First-principles data

We ran Tersoff (force field) on rhombohedral Ge₉Si₅ in R3m, no. 160 (under biaxial strain of +1.6% in the (0001) plane) and found that its energy relative to the unstrained cell is 6.583 meV/atom and its mean in-plane stress, positive in tension is 2.970 GPa.

When rock-salt CaS in Fm-3m is calculated with optB88-vdW, the mean electron effective mass is 0.43 m_e.

When a freestanding sheet of MoReS₄ is calculated with DFT (LDA) (remark: doubtful: it includes the strain energy of another functional's geometry), the formation energy is -0.73 eV/atom.

We ran DFT-PBE on monoclinic Co₂InSb in P2₁, no. 4 (remark: doubtful) and found that its density of states within about 0.2 eV of the Fermi level is 0.944 states/eV per atom.

In the lab, unstrained GeO2 (P42/mnm) shows a volume of 9.22 Å³/atom (diffraction). We ran RPBE on rutile GeO₂ (under biaxial strain of -1% in the (001) plane) and found that its volume is 10.1 Å³/atom.

When a freestanding sheet of TiSeTe is calculated with DFT (r2SCAN), the electron affinity is 5.33 eV.

When monoclinic CoRuNi₂Ge₄ in Pm, no. 6 is calculated with MACE-MPA-0 (machine-learned potential), the shear modulus (Hill average) is 58.99 GPa, the Young's modulus (Hill average) is 154.8 GPa, the Poisson's ratio (Hill average) is 0.312, the longitudinal speed of sound in a polycrystal is 5.069 km/s, the transverse speed of sound in a polycrystal is 2.651 km/s and the elastic Debye temperature is 366.0 K.

When tetragonal Pb₂SnTiO₆ in P4/mmm, no. 123 is calculated with PBE+rVV10L, the computed smallest direct gap is 1.825 eV.

Measurements on KTaO3 (perovskite, Pm-3m) find a band gap of 3.5 eV. When KTaO3 in Amm2 is calculated with DFT-PBE, the computed band gap is 2.17 eV.

We ran PET-OMat-S (machine-learned potential) on monoclinic Pt₄GeSi₃ in Pm, no. 6 and found that its volume is 15.7 Å³/atom.

We ran MS2 on LaRhGe3 in I4mm (+3% biaxial strain in the (110) plane) and found that its density of states within about 0.2 eV of the Fermi level is 0.310 states/eV per atom.

When monoclinic NbPtSe₂Te₂ in P2/m, no. 10 (2 GPa) is calculated with r²SCAN+rVV10, the density of states within about 0.2 eV of the Fermi level is 0.692 states/eV per atom.